Simulation summary

monoclinic NaBiTi2O6 (space group C2/m) by PBEsol -> atomic volume 15.2 Å³/atom
trigonal Zr5NbC3N3 (space group P3m1) by MACE-MPA-0 (machine-learned potential) -> atomic volume 12.4 Å³/atom
rhombohedral Mg2TiGeO6 (space group R3), (0001) in-plane biaxial strain of -0.8% by rigid-ion Morse (force field) -> atomic volume 10.1 Å³/atom
Ni by LDA -> atomic volume 10.1 Å³/atom [observed: volume = 10.94 Å³/atom (293 K, diffraction)]
orthorhombic RhCo11 (space group Pmm2), at 10 GPa by PBEsol -> atomic volume 10.3 Å³/atom
Bi2Te3 (space group R-3m) by PBE+D3(BJ) -> atomic volume 33.4 Å³/atom [observed: volume = 33.87 Å³/atom (diffraction)]
rhombohedral Mg2ZrSiO6 (space group R3) by PBE+U -> atomic volume 10.2 Å³/atom
4H-SiC, at 9 GPa by r2SCAN -> atomic volume 10.0 Å³/atom [observed: SiC (R3m) at ambient pressure: volume = 10.35 Å³/atom (diffraction)]